First-principles data

PdHfSi [Pnma] was studied in DFT (r2SCAN), where its calculated band-gap energy equals 0.00 eV. Li2ZnGe [F-43m] was studied in hybrid DFT (HSE06), where its calculated band-gap energy equals 0.36 eV. wurtzite-derived Mg2PN3 was studied in hybrid DFT (HSE06), where its calculated band-gap energy equals 5.09 eV. As measured, Mg2PN3 (Cmc21) has a band gap of 5.0 eV (powder, diffuse reflectance). Within hybrid DFT (HSE06), BiBaO2I [Cmcm] is found to have a calculated band-gap energy of 4.06 eV. Within hybrid DFT (HSE06), TlLi2Br2Cl [P-4m2] is found to have a calculated band-gap energy of 4.34 eV. Cr2KF6 [Cm] was studied in PBE+U, where its calculated band-gap energy equals 0.86 eV. Within hybrid DFT (HSE06), RbPbBr3 (rubidium lead bromide) [Pnma] is found to have a calculated band-gap energy of 4.17 eV. Al2MgSe4 [R-3m] was studied in DD-RSH-CAM with spin-orbit coupling, where its calculated band-gap energy equals 2.65 eV. Ba2HgWO6 [C2] was studied in HSEsol, where its calculated band-gap energy equals 4.71 eV. Within DFT (r2SCAN), CoNa4O3 [Cc] is found to have a calculated band-gap energy of 1.32 eV. Within hybrid DFT (HSE06), MoLaN3 [P4mm] is found to have a calculated band-gap energy of 0.00 eV. Within hybrid DFT (HSE06), NaSb [I41/acd] is found to have a calculated band-gap energy of 0.00 eV. As measured, NaSb (P21/c) has a band gap of 0.82 eV. V2Ti2LiO6 [C2/m] was studied in hybrid DFT (HSE06), where its calculated band-gap energy equals 1.68 eV. Co2KO4 [P21/m] was studied in hybrid DFT (HSE06), where its calculated band-gap energy equals 2.04 eV. Within r2SCANh, NaAs3O4Cl2 [P1] is found to have a calculated band-gap energy of 4.62 eV. Within hybrid DFT (HSE06), double perovskite cesium sodium bismuth chloride is found to have a calculated band-gap energy of 4.68 eV. In the lab, it shows an optical gap of 3.1 eV (powder, diffuse reflectance). Within DFT (r2SCAN), MgZrF6 [Cmcm] is found to have a calculated band-gap energy of 7.54 eV. NbYN2I2 [C2/m] was studied in r2SCAN+rVV10, where its calculated band-gap energy equals 2.11 eV. Within r2SCAN+D4, H4POI [Cm] is found to have a calculated band-gap energy of 3.27 eV. Nb2RbCsCl6 [Fm-3m] was studied in r2SCAN+rVV10, where its calculated band-gap energy equals 1.57 eV. Within DFT (r2SCAN), LiCs2P7 [P1] is found to have a calculated band-gap energy of 2.38 eV. Within DFT (r2SCAN), RhAgTe4 [P21/c] is found to have a calculated band-gap energy of 0.00 eV. SnNaP [P63mc] was studied in GW (G₀W₀@HSE06), where its calculated band-gap energy equals 1.36 eV. Experiment gives it a band gap of 0.95 eV (powder, diffuse reflectance). Within r2SCAN+rVV10, ZrHfO2S2 [P4mm] is found to have a calculated band-gap energy of 1.28 eV. B2Se2S [Cmcm] was studied in HSE06+D3, where its calculated band-gap energy equals 2.05 eV. LiBiS2 [I41/amd] was studied in HSE06+D3, where its calculated band-gap energy equals 1.00 eV. RuTeSe [P213] was studied in hybrid DFT (HSE06), where its calculated band-gap energy equals 1.20 eV. Within hybrid DFT (HSE06), SnTaCs3Sb4 [P21] is found to have a calculated band-gap energy of 1.08 eV. Within DFT (r2SCAN), NbVC2 [I41/amd] is found to have a calculated band-gap energy of 0.00 eV. Within r2SCANh, SnBa3TeS7 [P63] is found to have a calculated band-gap energy of 3.44 eV. Within r2SCANh, BeBaGe2S6 [P1] is found to have a calculated band-gap energy of 3.56 eV. NaSnAs [R3m] was studied in hybrid DFT (HSE06), where its calculated band-gap energy equals 0.63 eV. Measurements on NaSnAs (P63mc) find a band gap of 0.65 eV (powder, diffuse reflectance).